| Formula | Space group | System | Functional | Remark | Atomic volume [Å^3/atom] | observed |
|---|---|---|---|---|---|---|
| trigonal Al2Ga3ScN6 | P3m1 | 2 GPa | GGA-PBE | - | 11.7 | - |
| hexagonal Co12Hf2P7 | P-6 | - | SevenNet-0 (machine-learned potential) | - | 11.6 | - |
| monoclinic Ti2FeS4 | C2/m | under biaxial strain of +3% in the (001) plane | DFT-LDA | - | 14.9 | - |
| tetragonal Pt2BC2 | I4/mmm | - | GGA-PBEsol | - | 10.3 | - |
| orthorhombic SnCuAg2 | Pmm2 | uniaxial strain ε = -1% along [001] | PET-OMat-S (machine-learned potential) | - | 17.9 | - |
| WIr | P4/mmm | - | PET-MAD-S 1.6 (machine-learned potential) | - | 15.0 | WIr (Pmma): volume 14.78 Å³/atom (diffraction) |
| α-MnS | Fm-3m | at 6 GPa | r²SCAN+rVV10 | not the ground state | 16.3 | MnS (Fm-3m) at ambient pressure: volume 17.82 Å³/atom (diffraction) |
| cubic Si3C5 | P-43m | under biaxial strain of -1.5% in the (001) plane | GGA-PBE | - | 9.1 | - |
| trigonal AlIn2As3 | P3m1 | - | r²SCAN | - | 26.5 | - |
| rhombohedral Ag3Au | R-3m | - | GGA-PBEsol | - | 16.7 | - |
| orthorhombic ZrSiO4 | Cmmm | - | PBEsol+U | - | 10.3 | ZrSiO4 (I41/amd): volume 10.91 Å³/atom (diffraction) |
| HfTiO4 | P21/m | - | GGA-PBEsol | - | 10.5 | - |
| orthorhombic In2TeS | Fmmm | under biaxial strain of -0.8% in the (001) plane | GGA-PBEsol | - | 27.5 | - |
| tetragonal PbZrBa2O6 | P4/mmm | - | GGA-PBE | - | 15.7 | - |
| Ag2O3 | Pn-3m | - | GGA-PBEsol | - | 12.7 | Ag2O3 (Fdd2): volume 12.36 Å³/atom (diffraction) |
| BaSc2HfO6 | I-42m | - | GGA-PBEsol | - | 12.6 | - |
| orthorhombic Sn2SSe | Amm2 | under biaxial strain of -3% in the (001) plane | rev-vdW-DF2 | - | 24.3 | - |
| Zr3TiO8 | Pmm2 | - | SevenNet-0 (machine-learned potential) | - | 11.4 | - |
| Sr2HfNbO6 | P4/mmm | - | GGA-PBEsol | - | 13.4 | - |
| tetragonal Hf2CaPbO6 | P4/mmm | 3 GPa | GGA-PBE | - | 14.0 | - |
| monoclinic Ni6PtIrSi8 | Pm | - | PET-OMat-S (machine-learned potential) | - | 12.9 | - |
| chalcopyrite SnZnSb2 | - | under biaxial strain of -1.2% in the (001) plane | GGA-PBEsol | - | 30.7 | - |
| trigonal MoSi2C3 | P3m1 | - | PET-MAD-S 1.6 (machine-learned potential) | - | 11.1 | - |
| rhombohedral Sb | - | - | GGA-PBE | - | 31.9 | volume 30.21 Å³/atom (299 K, diffraction) |
| trigonal Ga2BAs3 | P3m1 | under biaxial strain of +1.2% in the (10-10) plane | PBE+D3 | - | 20.6 | - |
| orthorhombic Pb3C2Ge | Imm2 | - | MACE-MPA-0 (machine-learned potential) | - | 22.3 | - |
| hexagonal VInC2 | P63mc | - | GGA-PBEsol | - | 13.7 | - |
| monoclinic ZnMgO2 | Cm | Cm ordered phase, 50% dissimilar pairs | WC | - | 12.0 | - |
| α-quartz GeO2 | P3221 | - | GGA-PBEsol | - | 13.6 | volume 13.54 Å³/atom (298 K, diffraction) |
| Sc2PBr2Cl | Pmmm | - | PET-OMat-S (machine-learned potential) | - | 24.9 | - |
| HfTa2W2C5 | Imm2 | - | PET-OMat-S (machine-learned potential) | - | 11.1 | - |
| orthorhombic SnHf2SiO8 | Cmm2 | - | MACE-MPA-0 (machine-learned potential) | - | 11.4 | - |